Task: estimate the DFT-LDA result for ZrHf₂Se₂Te₄ (P3m1, No. 156).
Answer: N(E) within ~0.2 eV of EF 0.295 states/eV per atom

Task: estimate the DFT (PBEsol) result for alpha-PbO2-type calcium chloride.
Answer: Hill shear modulus 10.44 GPa, polycrystalline Young's modulus (Hill) 28.09 GPa, energy per atom referenced to the Pnnm structure -1.34 meV/atom, Voigt-Reuss-Hill Poisson ratio ν_VRH 0.346 and polycrystalline longitudinal elastic wave velocity vl 4.413 km s⁻¹

Q: What does r2SCAN meta-GGA give for CdMg₆O₇ (R3̄m, No. 166) (remark: without LO-TO splitting)?
A: The highest-frequency Γ mode without LO–TO splitting is 692 cm⁻¹.

Q: What does PET-OMat-S (machine-learned potential) give for Al₃B₄N₇ (R3m, No. 160)?
A: The frequency of the lowest Γ-point optical mode (negative values denote imaginary frequencies) is 118.7 cm⁻¹, the average κL at 300 K is 41.43 W/(m K), the 300 K lattice thermal conductivity (LTC) transverse to the c axis is 40.74 W/(m K), the lattice thermal conductivity κL along c at 300 K is 42.82 W/(m K) and the direction-averaged lattice contribution to the thermal conductivity at 300 K with every element isotopically pure is 42.25 W/(m K).

Task: estimate the DFT-LDA result for Ni₂Mo₃V₃ (R32, No. 155).
Answer: magnetization M 0.00 μB per atom

Q: What does PET-OMAD-S (machine-learned potential) give for IrSb (P63/mmc) (remark: without LO-TO splitting)?
A: The highest-frequency Γ mode without LO–TO splitting is 182 cm⁻¹.

Task: estimate the LAK result for ZrTa₂Mg (P4mm, No. 99).
Answer: N(E) within ~0.2 eV of EF 0.923 states/eV per atom

Experimentally, V2CAl (P63/mmc) has a resistivity of 25 μΩ cm (300 K).
Task: estimate the DFT (PBEsol) result for V2CAl (R-3m).
Answer: frequency of the lowest Γ-point optical mode (negative values denote imaginary frequencies) 177.2 cm⁻¹, ab-plane electron-phonon resistivity at 300 K 31.09 μΩ-cm, c-axis ρe-ph at 300 K 33.55 μΩ-cm, total EPC strength λ 0.432 and conduction-electron mean free path at 300 K 4.041 nm

Task: estimate the PBEsol+DMFT result for LiZrRhSn (F-43m).
Answer: maximum PM-phase persistent d-shell moment 0.000 μ_B and maximum equal-time d-shell moment 1.188 μ_B

Q: What does DFT (PBEsol) give for CdKCs₂F₆ (C2/m, No. 12)?
A: The computed band gap is 0.00 eV.

Q: What does B3PW91 give for Ga₃In₃Sb₂P₄ (Cm, No. 8) (biaxially strained by +1.6% in the (001) plane)?
A: The computed band gap is 0.99 eV.

Q: What does HSE06 hybrid DFT give for WNbTa₂Ge₂Si₆ (I4mm, No. 107)?
A: The computed band gap is 0.00 eV.

Q: What does rVV10 give for TiSn2SSe5 (P3m1) (remark: doubtful: differences from other cells or methods may come from unequal k-meshes, smearings or other settings; without LO-TO splitting)?
A: The highest-frequency Γ mode without LO–TO splitting is 300 cm⁻¹.

Task: estimate the evGW0@r2SCAN result for TiAs₂O₆Cl₂ (P3̄, No. 147).
Answer: computed Eg^dir 6.079 eV

Q: What does sX-LDA give for ScGe₂TaO₆ (Amm2, No. 38)?
A: The computed band gap is 3.62 eV.

Task: estimate the DFT (PBEsol) result for Rh₂TiGe₂ (I4/mmm, No. 139) (biaxially strained by +1% in the (001) plane).
Answer: frequency of the lowest Γ-point optical mode (negative values denote imaginary frequencies) 75.63 cm⁻¹

Task: estimate the mBJ result for CdPb2I6 (C2/m).
Answer: electron effective mass 0.57 m_e

Task: estimate the PET-OMAD-S (machine-learned potential) result for Al₃PtRhRu (Amm2, No. 38).
Answer: frequency of the lowest Γ-point optical mode (negative values denote imaginary frequencies) 112.2 cm⁻¹

Q: What does GFN1-xTB (tight binding) give for WMoSSe3 (P3m1) (remark: doubtful: it relaxed to a cell whose proportions differ from the given one's by over 8%)?
A: The computed Eg^dir is 0.939 eV.

Task: estimate the DFT (PBEsol) result for ordered LaGaTe₀.₅Se₁.₅ (Pm, No. 6) (remark: doubtful).
Answer: ⟨ε∞⟩ 15.47 and n_avg (long-wavelength limit, mean over directions) 3.934

Task: estimate the BEEF-vdW result for GaAl2NAs2 (Cm).
Answer: computed band gap 0.00 eV

Q: What does r2SCAN meta-GGA give for Cd2AlNO2 (Cmc21) (remark: doubtful)?
A: The static relative permittivity is 10.0.

Q: What does HSEsol give for dimanganese boride (I4/mcm, No. 140)?
A: The N(E) within ~0.2 eV of EF is 0.444 states/eV per atom.

Q: What does PET-OMat-S (machine-learned potential) give for ordered BaS₀.₂Se₀.₈ (Immm, No. 71) (+0.8% axial strain in the [010] direction)?
A: The strain energy Es is 0.531 meV/atom and the uniaxial stress (+ tensile, − compressive) is 0.573 GPa.